Simulation summary

* Ag2VAsO6 [P-1]: HSE06 theoretical minimum direct band gap 2.953 eV
* GeZr2S3Se3 [P3m1]: HISS theoretical minimum direct band gap 1.682 eV
* HfTi2GeO8 [Imm2], on the lattice of HfSn2GeO8: DD-r2SCANH theoretical minimum direct band gap 3.258 eV
* CdZn4S5 (cadmium zinc sulfide) [R3m]: HSE06 theoretical minimum direct band gap 2.743 eV [expt.: CdZn4S5 (alloy, F-43m): band gap = 3.25 eV (film, 190 nm, optical absorption)]